First-principles data

Q: What does r2SCAN+rVV10 give for Sc8CdMg3Se16 (P-4m2)?
A: The shear modulus is 22 GPa and the E is 60 GPa.

Task: estimate the HSE06+D3 result for BaCs3SiAsS3 (P1).
Answer: formation energy per atom -1.27 eV/atom

Task: estimate the r2SCAN result for AgLi5O4 (C2/m).
Answer: formation energy per atom -1.60 eV/atom

Q: What does r2SCAN give for B2 ScIr (Pm-3m)?
A: The √⟨v_F²⟩ is 6.76 10⁵ m/s, the unscreened plasma frequency along a is 3.57 eV, the b-axis plasma frequency is 3.57 eV and the ħω_p,c is 3.57 eV.

Q: What does r2SCAN give for TiGe (Fm-3m)?
A: The mean E_vac for a set of vacancies is 2.33 eV.

Task: estimate the HSE06 result for cesium hexaiodostannate (Fm-3m).
Answer: calculated E_gap 0.77 eV

Task: estimate the r2SCAN result for Ga2Cu2Li4Cs4Se5S3 (C2).
Answer: bulk elastic modulus 28 GPa

Q: What does a fit to the RPA's screening (on r2SCAN's bands) give for AlNaS2 (I-42d)?
A: The inverse screening radius is 1.18 Å⁻¹.

Q: What does r2SCAN+rVV10 give for 4H-InAs (P63mc)?
A: The bulk elastic modulus is 60 GPa.
In experiments on InAs (F-43m), the bulk modulus is 58 GPa.

Q: What does r2SCAN give for AlRh4HfCa2 (I4/mmm)?
A: The net magnetization is 0.00 μB per atom.

Q: What does r2SCAN+rVV10 give for Bi3Mg2Ba2 (C2/m)?
A: The formation energy per atom is -0.88 eV/atom.

Task: estimate the r2SCAN result for Ta2Zn2NaF15 (P2/c).
Answer: net magnetization 0.00 μB per atom

Q: What does r2SCAN give for orthorhombic lanthanum titanium trioxide?
A: The maximum atomic magnetic moment μ_max is 0.55 Bohr magnetons, the net magnetization is 0.00 T and the ferromagnetic stabilization energy relative to the lowest competing magnetic order is -14 meV per magnetic atom.
As measured, LaTiO3 (Pnma) has an ordered moment of 0.46 μB (orthorhombically distorted perovskite, for Ti, neutron scattering). As measured, LaTiO3 (phase not stated) has a saturation moment per atom of 0.0014 μB (polycrystal, 4.2 K, weak ferromagnet, approximate value).

Q: What does HSE06+D3 give for ordered Bi2Te1.5Se1.5 (R3m)?
A: The formation energy per atom is -0.35 eV/atom.

Q: What does r2SCAN give for ZnGaAlO4 (P4122)?
A: The mass density is 5.44 g/cm3, the formation energy with respect to competing phases is 4 meV/atom and the atomisation energy per atom is 5.20 eV/atom.

Task: estimate the r2SCAN result for wurtz-stannite SnCdLi2S4.
Answer: formation energy per atom -1.01 eV/atom

Task: estimate the r2SCAN result for the (001) surface of ordered Hf0.5Ti0.5O2 (P-1) (remark: on (001), nearest to Hf and O).
Answer: energy barrier for H2 dissociation from the molecularly adsorbed state (r²SCAN) 0.99 eV, r2SCAN activation energy for H2 dissociation from the gas phase 0.92 eV, dissociative chemisorption energy of H2 with fragments on neighbouring sites at the r²SCAN level 0.76 eV and r2SCAN transition-state energy for H2 dissociation 0.92 eV

Q: What does rev-vdW-DF2 give for Y3C (Immm)?
A: The calculated E_gap is 0.00 eV.

Task: estimate the HSE06 result for BaKSb (F-43m).
Answer: calculated E_gap 1.81 eV

Task: estimate the HSE06, of the electrons alone, at long wavelengths result for Ca5Al6V4O24 (I4122).
Answer: RI 1.841 and birefringence magnitude 0.015

Task: estimate the r2SCAN result for the (20-1) surface of IrCu2O5 (C2/c).
Answer: γ_surf 0.93 J/m²

Q: What does r2SCAN give for Mo5Ti25N29 (P4/m)?
A: The shear modulus is 186 GPa and the E is 463 GPa.

Q: What does PBEsol give for the (001) surface of TaNb11Si11B (Amm2)?
A: The γ_surf is 1.98 J/m².

Q: What does r2SCAN give for TaHfC2 (P4/mmm)?
A: The formation energy per atom is -0.91 eV/atom.

Q: What does PBEsol give for the (100) surface of W3Ir2ZnC (Fd-3m)?
A: The E_vac − E_F is 4.38 eV.

Task: estimate the r2SCAN result for SrSi7N10 (Pc).
Answer: donor level depth E_C − E_D (hydrogenic model) 49.76 meV, effective donor Bohr radius a_D 11.0 Å and static dielectric constant for point-charge screening 14.0

Task: estimate the r2SCAN result for CrFe2 (P-3m1).
Answer: volume 11.4 Å3/atom

Task: estimate the r2SCAN result for Lu4Ba3O9 (R3).
Answer: mass density 8.07 g/cm3, formation energy with respect to competing phases -12 meV/atom and atomisation energy per atom 6.55 eV/atom

Task: estimate the r2SCAN+rVV10 result for Al2CCl2 (R-3m).
Answer: calculated E_g^dir 2.80 eV

Q: What does r2SCAN give for LiNi5O6 (C2/m)?
A: The maximum atomic magnetic moment μ_max is 1.59 Bohr magnetons, the net magnetization is 0.00 T and the ferromagnetic stabilization energy relative to the lowest competing magnetic order is -77 meV per magnetic atom.

Task: estimate the HSE06 result for Al2TeO6 (P321).
Answer: calculated E_gap 5.26 eV

Q: What does r2SCAN give for the (110) surface of RuSi2 (C2/m)?
A: The E_vac − E_F is 4.93 eV.